Ti2Mn3Pt5Sb5 in Imm2 / DFT-r2SCAN / highest magnetic moment on any atom: 4.30 μB / saturation magnetic polarisation Js: 0.54 T / spin polarization ratio at the Fermi energy (absolute value): 100 % / ferromagnetic stabilization energy relative to the lowest competing magnetic order: 22 meV per magnetic atom
BaCrI6Rb2 in P21/c / r²SCAN+rVV10 (remark: the magnetic order is undecided) / highest magnetic moment on any atom: 3.71 μB / saturation magnetic polarisation Js: 0.11 T / ferromagnetic stabilization energy relative to the lowest competing magnetic order: 0.0 meV per magnetic atom
bismuth manganite in R-3 / r²SCAN+U / highest magnetic moment on any atom: 4.07 μB / saturation magnetic polarisation Js: 0.75 T / ferromagnetic stabilization energy relative to the lowest competing magnetic order: 51 meV per magnetic atom; vs expt.: BiMnO3 (C2/c): net moment = 0.78 μB/atom (at 5 K); BiMnO3 (monoclinic perovskite, C2): ordered moment = 3.2 μB (for Mn, 20 K, neutron powder diffraction)
copper hydroxyfluoride in P21 / r²SCAN+rVV10 / highest magnetic moment on any atom: 0.67 μB / saturation magnetic polarisation Js: 0.00 T / ferromagnetic stabilization energy relative to the lowest competing magnetic order: -37.5 meV per magnetic atom